When TaRbCs2O8 [No. 121] is calculated with DFT-LDA, the theoretical band gap E_g is 3.44 eV.

When the GeSi2N4 (010) surface [No. 11] (7.5 Å thick) is calculated with HSE06@PBE, the theoretical band gap E_g is 2.18 eV.

We ran DFT (PBEsol) on the Y3LaO6 (11-20) surface [No. 156] (3.7 Å thick) and found that its theoretical band gap E_g is 2.90 eV.

When a sheet of In2SeS [P21/m] (2 layers) is calculated with HSE06@PBE, the theoretical band gap E_g is 2.39 eV.

When an isolated sheet of α-molybdenum trichloride (1-layer) is calculated with DFT (PBEsol), the theoretical band gap E_g is 0.37 eV.

We ran DFT (PBE) on the VTa (100) surface [No. 65] (8.0 Å thick) and found that its theoretical band gap E_g is 0.00 eV.

We ran PBE+U on the zinc metatitanate (010) surface [No. 33] (10.2 Å thick) and found that its theoretical band gap E_g is 2.92 eV. As measured, bulk ZnTiO3 (R-3) has a band gap of 3.1 eV.

We ran HSE06@PBE on the CuPt-type In0.5Ga0.5P (11-20) surface (8.0 Å thick) and found that its theoretical band gap E_g is 1.96 eV. Measurements on bulk In0.5Ga0.5P (CuPt-ordered, R3m) find a band gap of 1.85 eV (298 K, ordered alloy, smallest gap observed).

We ran DFT (PBE) on a (100)-oriented film of SnAg3 (thickness ≈ 7 Å, Pd substituted for the outermost Ag) and found that its theoretical band gap E_g is 0.00 eV.

When B2PN [No. 26] is calculated with HSE06@PBE, the theoretical band gap E_g is 1.68 eV.

When the (10-10) surface of wurtzite InN [P63mc] (6.1 Å film) is calculated with hybrid DFT (HSE06), the theoretical band gap E_g is 1.36 eV. Experiment gives bulk InN (P63mc) a band gap of 0.7 eV (approximate).

We ran optB88-vdW on the lithium thiogallate (110) surface [No. 122] (4.0 Å thick) and found that its theoretical band gap E_g is 3.14 eV. Experimentally, bulk LiGaS2 (orthorhombic Pna21) has a band gap of 4.15 eV (single crystal, optical absorption).